Computed values

| compound | space group | case | measured | theory | V/N [Å³/atom] |
|---|---|---|---|---|---|
| Ag2ZnSnSTe3 | Cm | - | - | PBEsol+D3(BJ) | 27.5 |
| C₄H₅N₃O₂ | P1 | - | volume = 9.69 Å³/atom (105 K, diffraction) | HSE06+D3 | 9.6 |
| Pb1 Pd5 Sb1 | P4/mmm | - | - | PBEsol | 17.4 |
| rock-salt SnSe | - | biaxially strained by +1.5% in the (111) plane | unstrained SnSe (Fm-3m): volume = 27.27 Å³/atom (diffraction) | CHGNet 0.3.0 (machine-learned potential) | 27.8 |
| Se1 Zn1 | I4/m | - | Se1 Zn1 (F-43m): volume = 22.55 Å³/atom (diffraction) | HSE06 | 27.6 |
| Sr3Mg2Li2As4 | P-3m1 | - | - | r²SCAN+rVV10 | 24.1 |
| Ru8 W1 | I4/mmm | - | - | HSE06 | 13.6 |
| Al3 Co4 W1 | I4/mmm | - | - | r2SCAN | 12.0 |
| Al2 Hf2 Ni3 Zn1 | P3m1 | - | - | PBEsol | 14.5 |
| Ag8 Cu2 Mn1 | C2/m | - | - | r2SCAN | 16.1 |
| Ti3Ni4Ge4 | Immm | - | - | PBEsol | 13.5 |
| Bi2 O8 Ta1 Y1 | Cmmm | - | - | SevenNet-0 (machine-learned potential) | 14.8 |